DFT results

ordered Cd0.25Zn0.75Se [Pmm2, orthorhombic], +3.6% biaxial strain in the (100) plane, other dimensions held by HSE06@PBE => calculated energy gap 1.4 eV; vs experimental value: Cd0.25Zn0.75Se (alloy, F-43m): band gap 2.46 eV (film, 15 K, photoluminescence)